At the vdW-DF-cx level, an In substitutional on W in a sheet of WSeTe (1 in 12) shows a largest spin moment on one atom of 0.109 μB.
According to mBJ, MgCr$_2$O$_4$ (Fd-3m, cubic) (remark: not the ground state) has a largest spin moment on one atom of 2.753 μB. Experiment gives it an ordered moment of 2.2 μB (spinel, for Cr).
At the HSE06 level, an ultrathin sheet of CdCl2-type CoCl$_2$ (2 layers) shows a largest spin moment on one atom of 2.671 μB.
At the PBEsol level, N substituting for O (3-fold site) in high-temperature clinoenstatite (MgSiO3) (C2/c) (8.33% N) (remark: doubtful) shows a largest spin moment on one atom of 0.541 μB.
According to PBEsol, a neutral Si vacancy (site 3 of 3) in Ge3Si3N8 (Pm) (28-atom cell) (remark: doubtful: differences from other cells or methods may come from unequal k-meshes, smearings or other settings) has a largest spin moment on one atom of 0.330 μB.
At the r2SCAN level, a sheet of CrBr3 shows a largest spin moment on one atom of 2.820 μB.
According to PBE, a (11-20)-oriented Cd$_2$Mn$_3$Te$_5$ surface (R3m, rhombohedral) (4.5 Å film) (remark: not the ground state) has a largest spin moment on one atom of 4.583 μB.
According to PBE, the (110) surface of CsKMnH6 (F-43m) (12.0 Å film) has a largest spin moment on one atom of 2.843 μB.
According to PBE+D3(BJ), a sheet of NdLaTe6 (Amm2) (1 layer) has a largest spin moment on one atom of 3.163 μB.
According to PBEsol+U, CsGdCdTe$_3$ (Cmcm, orthorhombic) has a largest spin moment on one atom of 6.888 μB.
According to optB88-vdW, CuCrS2 (R3m) has a largest spin moment on one atom of 2.784 μB. When CuCrS2 (R3m) is measured, the ordered moment is 2.37 μB (for Cr, by neutron diffraction).
At the rVV10 level, an ultrathin sheet of NiO$_8$ICl (R3, rhombohedral) (2 layers) shows a largest spin moment on one atom of 1.525 μB.